Computed values

Compound, Symmetry, Case, Theory, Remark, E_f [eV atom⁻¹], expt.
PdSeICl, No. 2, "nanosheet, 1-layer", SCAN+rVV10, doubtful: it includes the strain energy of another functional's geometry, -0.44, -
InPS3Se, No. 1, -, WC, doubtful: it includes the strain energy of another functional's geometry, -0.34, -
Fr4HgAsP, No. 11, -, PET-MAD-S 1.6 (machine-learned potential), -, -0.44, -
PdRh2Se4, Fd-3m, -, r²SCAN+rVV10, -, -0.47, -
MnFeSi, P-62m, -, PET-OMat-S (machine-learned potential), -, -0.38, -
BaCaCdAsBi, No. 36, -, hybrid DFT (HSE06), -, -0.99, -
BaMgAuZn, No. 160, -, rev-vdW-DF2, doubtful: it includes the strain energy of another functional's geometry, -0.45, -
Ru3Co2Ni, No. 156, -, MACE-MPA-0 (machine-learned potential), -, 0.12, -
Ga3NAsSb, Imm2, -, DFT (r2SCAN), -, -0.06, -
Mg2NiSO3, No. 38, -, BEEF-vdW, -, -1.72, -
MgCdZr6, No. 65, -, LAK, doubtful: it includes the strain energy of another functional's geometry, 0.04, -
TaPt2S2Se4, Cm, -, r²SCAN+D3(BJ), -, -0.61, -
GeP, No. 160, -, r²SCAN+D3(BJ), -, -0.01, "GeP (C2/m): formation enthalpy -24.3 kJ/mol (give or take 0.016, relative to white phosphorus, at 298 K, from the dissociation pressure)"
Au5In5Sn2Bi3, R3m, -, PET-OMAD-S (machine-learned potential), -, -0.14, -
Co3Pt3Ni, No. 160, -, DFT-PBEsol, -, 0.03, -
LaScAl2O6, No. 44, -, DFT-PBEsol, -, -3.35, -